{"compound": "TiSTe", "space_group": "P3m1", "system": "+2.4% biaxial strain in the (0001) plane", "method": "rev-vdW-DF2", "cell volume per atom [Å³/atom]": 23.9}
{"compound": "NbC", "space_group": "F4̄3m", "observed": "NbC (Fm-3m): volume 11.16 Å³/atom (diffraction)", "method": "r²SCAN", "cell volume per atom [Å³/atom]": 14.1}
{"compound": "Sn₃GaIn₂Ag₂", "space_group": "C222", "system": "biaxially strained by -1% in the (100) plane", "method": "HSE", "remark": "doubtful: it relaxed to a cell whose proportions differ from the given one's by over 8%", "cell volume per atom [Å³/atom]": 23.4}
{"compound": "Ga₂Rh₂U", "space_group": "Fmmm", "method": "MACE-MPA-0 (machine-learned potential)", "cell volume per atom [Å³/atom]": 18.0}
{"compound": "Ga₂Al₂BP₅", "space_group": "R3m", "system": "R3m site ordering, fraction of unlike pairs = 29%", "method": "r²SCAN", "cell volume per atom [Å³/atom]": 18.7}
{"compound": "In2GaAlP4", "space_group": "R3m", "method": "GGA-PBEsol", "cell volume per atom [Å³/atom]": 22.8}
{"compound": "SnTi₄SiC₂", "space_group": "P6̄m2", "system": "-0.5% uniaxial deformation along [112̄0]", "method": "GGA-PBEsol", "cell volume per atom [Å³/atom]": 13.5}
{"compound": "Co₄MnHf₅", "space_group": "P4/mmm", "method": "PET-OMat-S (machine-learned potential)", "cell volume per atom [Å³/atom]": 15.7}
{"compound": "Ga₃CuAgNi₃", "space_group": "Pmm2", "method": "GGA-PBEsol", "cell volume per atom [Å³/atom]": 12.9}
{"compound": "orthorhombic Cr₂B", "system": "+3% uniaxial deformation along [100]", "observed": "unstrained Cr2B (I4/mcm): volume 9.67 Å³/atom (diffraction)", "method": "PET-MAD-S 1.6 (machine-learned potential)", "cell volume per atom [Å³/atom]": 9.4}
{"compound": "IrCoSi", "space_group": "P4/nmm", "method": "mBEEF", "cell volume per atom [Å³/atom]": 11.8}
{"compound": "RhMn₃", "space_group": "P4̄m2", "method": "GGA-PBEsol", "cell volume per atom [Å³/atom]": 11.8}
{"compound": "Ag2ZnGeSe4", "space_group": "Pmn21", "method": "GGA-PBEsol", "cell volume per atom [Å³/atom]": 24.2}
{"compound": "Ca2Au6In", "space_group": "Fm-3m", "method": "GGA-PBEsol", "cell volume per atom [Å³/atom]": 22.2}
{"compound": "FeLuGe₂", "space_group": "Cmcm", "system": "biaxially strained by -3% in the (001) plane", "method": "GGA-PBEsol", "cell volume per atom [Å³/atom]": 16.6}
{"compound": "SnH₃Cl", "space_group": "Cmc2₁", "method": "PET-OMat-S+D3(BJ) (machine-learned potential)", "cell volume per atom [Å³/atom]": 17.6}
{"compound": "RuCu5", "space_group": "Cmmm", "system": "at 5 GPa", "method": "r²SCAN", "cell volume per atom [Å³/atom]": 11.6}
{"compound": "MoBaS₃", "space_group": "Pm3̄m", "method": "PET-MAD-S 1.6 (machine-learned potential)", "cell volume per atom [Å³/atom]": 21.7}
{"compound": "LuInC3N6", "space_group": "R3", "method": "MACE-MPA-0 (machine-learned potential)", "cell volume per atom [Å³/atom]": 14.9}
{"compound": "Sn₂Zn₂Sr₃", "space_group": "Immm", "method": "BEEF-vdW", "cell volume per atom [Å³/atom]": 32.2}
{"compound": "Al₆Cu₂AgCo", "space_group": "P3m1", "method": "HSE", "cell volume per atom [Å³/atom]": 15.0}
{"compound": "VCaSe₃", "space_group": "Pnma", "method": "HSE", "cell volume per atom [Å³/atom]": 22.0}
{"compound": "Hf₃Sr₄O₁₀", "space_group": "I4/mmm", "system": "at 15 GPa", "method": "GGA-PBEsol", "cell volume per atom [Å³/atom]": 13.1}
{"compound": "beta-acetonitrile (C₂H₃N)", "system": "+1.5% uniaxial deformation along [010]", "observed": "unstrained C2H3N (Cmc21): volume 10.74 Å³/atom (206 K, diffraction)", "method": "rVV10", "cell volume per atom [Å³/atom]": 9.6}
{"compound": "AuCl₃", "space_group": "P2₁/c", "observed": "volume 26.81 Å³/atom (diffraction)", "method": "r2SCAN+D3(BJ)", "cell volume per atom [Å³/atom]": 25.9}
{"compound": "C₄MnNSe₅", "space_group": "C2/c", "method": "r2SCAN+D3(BJ)", "cell volume per atom [Å³/atom]": 24.8}
{"compound": "ZnPd₂CoSc₄", "space_group": "R3̄m", "method": "HISS+SOC", "remark": "doubtful: the cells may be in different spin or electronic states, so their differences needn't come from the stated change", "cell volume per atom [Å³/atom]": 17.7}
{"compound": "Sn₃Pb₄Se₂Te₅", "space_group": "R3m", "system": "biaxially strained by -0.75% in the (0001) plane", "method": "r²SCAN", "cell volume per atom [Å³/atom]": 32.1}
{"compound": "CdCuAgSiS₄", "space_group": "I4̄", "method": "HSE", "cell volume per atom [Å³/atom]": 20.9}
{"compound": "Y8CoAg2", "space_group": "C2/m", "system": "+0.75% uniaxial strain along [001]", "method": "GGA-PBEsol", "cell volume per atom [Å³/atom]": 25.6}
{"compound": "In₄Pd₃", "space_group": "R3̄m", "method": "r²SCAN", "cell volume per atom [Å³/atom]": 21.2}
{"compound": "Fe₃Se₄", "space_group": "Fd3̄m", "observed": "Fe3Se4 (C2/m): volume 17.70 Å³/atom (diffraction)", "method": "optPBE-vdW", "remark": "not the ground state; doubtful", "cell volume per atom [Å³/atom]": 18.7}